## AgAsO3 (No. 148), (11-20) surface plane, 9.8-Å-thick slab
DFT (PBEsol) results
average distance from each atom to its closest neighbor: 1.881 Å
slab thickness between the outermost nuclei: 10.07 Å
min. internuclear distance: 1.673 Å

## PtTa2S4Se2, sheet
GAM results
E_vac − EF: 5.09 eV

## Sb4O5Cl2 (No. 14), Br dopant on a Cl site (BrCl), on 1 of 8 sublattice sites
r2SCAN+rVV10 results
computed largest energy gap near the Fermi level: 3.053 eV
computed energy gap between occupied and unoccupied states: 3.053 eV
lab value: undoped Sb4O5Cl2 (monoclinic, P21/c): band gap = 3.36 eV (powder, UV-vis diffuse reflectance)

## Nb4NiCu3 (No. 25)
DFT (r2SCAN) results
mass density: 8.642 g cm⁻³
average distance from each atom to its closest neighbor: 2.613 Å
lattice constant a: 2.984 Å
b lattice parameter: 6.952 Å
unit-cell parameter c: 5.752 Å
average distance from Nb to its 14 nearest neighbors: 2.916 Å

## Fe2Co4InGa (P4/mmm)
DFT (LDA) results
density of states within about 0.4 eV of the Fermi energy: 0.831 states/eV per atom
spin polarization near the Fermi level: -42.42 %
maximum spin magnetic moment on a single atom: 2.759 Bohr magnetons

## BaRuIrGe2 (No. 119), neutral Ru vacancy (VRu), supercell size: 25 atoms, reference: pure elements
MACE-MPA-0 (machine-learned potential) results
defect formation enthalpy ΔHf: 0.90 eV

## GaTe (gallium telluride) (No. 166)
HSE06+D3 results
computed Eg^dir: 1.246 eV
lab value: GaTe (P63/mmc): smallest direct gap = 1.45 eV (film, optical transmission)

## Co4Pd2PtMn2 (No. 12)
DFT (PBEsol) results
density of states within about 0.4 eV of the Fermi energy: 1.238 states/eV per atom
spin polarization near the Fermi level: -23.43 %
highest Gamma-point phonon wavenumber of the calculated cell: 264.7 cm-1
maximum spin magnetic moment on a single atom: 3.280 Bohr magnetons
mixing energy relative to Co4Pd3Mn2 and Co4Pt3Mn2 in the C2/m structure: 3.024 meV per atom

## ordered Sr0.8Ca0.2O (No. 87), (001) surface plane, 5.1-Å-thick slab
WC results
remark: doubtful: it includes the strain energy of another functional's geometry
surface energy: 0.65 J m-2

## PtN2O2 (No. 166)
r2SCAN+rVV10 results
computed largest energy gap near the Fermi level: 2.014 eV
computed energy gap between occupied and unoccupied states: 2.014 eV

## Ti3MoAl2 (No. 65)
optPBE-vdW results
density of states within about 0.4 eV of the Fermi energy: 0.652 states/eV per atom

## BaIr (No. 194)
hybrid DFT (HSE06) results
computed energy gap: 0.00 eV

## Ag2InSe2S (No. 9)
SCAN+rVV10 results
density of states within about 0.4 eV of the Fermi energy: 0.516 states/eV per atom

## TaTi2SiC4 (No. 156)
hybrid DFT (HSE06) results
remark: doubtful: it includes the strain energy of another functional's geometry
ΔEf: -0.18 eV/atom

## Cu4ScInAl2S4Se4 (No. 5)
DFT (r2SCAN) results
electron band mass: 0.21 m_0

## Sc4Pd2Ag (No. 166), (0001) surface plane, 22.2-Å-thick slab
hybrid DFT (HSE06) results
remark: doubtful: it includes the strain energy of another functional's geometry
surface energy: 1.08 J m-2